First-principles data

Compound & Symmetry & Case & Theory & Remark & Result & experiment \\
\hline
SiGe & P3m1 & - & PET-OMat-S (machine-learned potential) & - & ΔH_f 0.03 eV per atom & - \\
CuLi₃ & Pm3̄m & - & PBE & - & mean atomic volume 15.1 Å³/atom & - \\
SrPbSn2O6 & I-42m & -2% uniaxial strain along [001] & PBE & - & strain energy E_s 3.597 meV/atom; uniaxial normal stress (compression negative) -4.202 GPa & - \\
Pt₂GeSi & P2₁ & - & PET-OMat-S (machine-learned potential) & - & Hill-averaged shear modulus G_H 39.35 GPa; Hill-averaged Young's modulus 109.0 GPa & - \\
TaLaSn₂O₆ & C2/m & - & MACE-MPA-0+D3(BJ) (machine-learned potential) & - & minimum optical phonon frequency ω_min at the Γ point (imaginary modes negative) -76.67 cm⁻¹ & - \\
Al₂NbTi₃C₂ & P3̄m1 & P3̄m1 configuration, 0% heteroatomic pairs & LDA & - & calculated VBM–CBM gap 0.00 eV & - \\
MoWSe₄ & - & sheet & revPBE & - & calculated E_g^dir 1.410 eV & - \\
Co₃RuSi₈ & C2/m & under an applied pressure of 1.5 GPa & PBEsol & - & longest Co–X distance (X = first-shell neighbor) 2.326 Å; volume change -0.739 % & - \\
Ni₆PtCo & P4/mmm & - & PET-OMat-S (machine-learned potential) & - & minimum optical phonon frequency ω_min at the Γ point (imaginary modes negative) 114.9 cm⁻¹ & - \\
In6AlAs4Sb3 & R3m & +1% biaxial strain in the (0001) plane & PBE & - & strain perpendicular to the (0001) plane -0.552 % & - \\
double perovskite strontium zinc tungstate & P2₁/c & - & PET-MAD-S 1.6 (machine-learned potential) & - & mean atomic volume 12.5 Å³/atom & volume 12.52 Å³/atom (diffraction) \\
GeSi₇ & P4̄3m & - & PBE & without LO-TO splitting & maximum zone-center phonon frequency (no LO-TO splitting) 491 cm⁻¹ & - \\